Task: estimate the DFT (PBE) result for cubic perovskite CaMoO3 (Pm-3m) (at 3 GPa).
Answer: theoretical E_gap 0.00 eV

Task: estimate the GW (G₀W₀@PBE) result for cooperite (PtS).
Answer: theoretical E_gap 1.12 eV
When it is measured, the band gap is 0.64 eV (tetragonal, B17, polycrystal, thermal gap, p-type).

Task: estimate the WC result for hexagonal La2O3 (P-3m1, trigonal) (-3% biaxial strain in (0001), no Poisson relaxation).
Answer: theoretical E_gap 3.68 eV
In experiments on unstrained La2O3 (P-3m1), the band gap is 5.5 eV (optical edge).

Q: What does HSE06@PBE give for Mg2SnSiO6 (Cc, monoclinic) (same cell size and shape as Mg2GeSiO6)?
A: The theoretical E_gap is 4.21 eV.

Q: What does GFN1-xTB (tight binding) give for TiMoS4 (P-6m2, hexagonal) (remark: doubtful: it relaxed to a cell whose proportions differ from the given one's by over 8%)?
A: The theoretical E_gap is 0.13 eV.

Q: What does DFT (PBEsol) give for HgZn2O3 (R3, rhombohedral)?
A: The theoretical E_gap is 0.00 eV.

Q: What does HSE06@PBE give for Al3P2As (C2221)?
A: The theoretical E_gap is 2.18 eV.

Task: estimate the DFT (PBEsol) result for spinel MgCo2O4 (Fd-3m input geometry).
Answer: theoretical E_gap 0.74 eV

Q: What does GW (G₀W₀@PBE) give for B1 MgS?
A: The theoretical E_gap is 4.27 eV.

Task: estimate the HSE06@PBE result for GeSi3O8 (P3, trigonal) (at a pressure of 1.5 GPa).
Answer: theoretical E_gap 6.79 eV

Task: estimate the DFT (PBE) result for cubic CdSe (F-43m, cubic) (-1.5% equibiaxial strain in (111)).
Answer: theoretical E_gap 0.58 eV
Experiment gives unstrained CdSe (zincblende, F-43m) a band gap of 1.7 eV (300 K).

Task: estimate the DFT (PBEsol) result for β-SiC.
Answer: theoretical E_gap 1.28 eV
In the lab, SiC (F-43m) shows a band gap of 2.36 eV (3C, 300 K).

Task: estimate the AM05 result for LaCuOSe (P4/nmm, tetragonal) (-1.5% biaxial strain in (110), no Poisson relaxation).
Answer: theoretical E_gap 1.62 eV
Experiment gives unstrained LaCuOSe (P4/nmm) a band gap of 2.8 eV (powder, diffuse reflectance absorption edge).

Task: estimate the DFT (PBEsol) result for Pb3Sn2O7 (I4/mmm, tetragonal).
Answer: theoretical E_gap 1.86 eV

Q: What does DFT-LDA give for InF3 (Pm-3m, cubic) (-3% equibiaxial strain in (110))?
A: The theoretical E_gap is 3.78 eV.
When unstrained InF3 (R-3c) is measured, the band gap is 8.2 eV.

Task: estimate the PBE+U result for Li3V3NbO8 (C2/m, monoclinic) (-3% equibiaxial strain in (001)).
Answer: theoretical E_gap 0.00 eV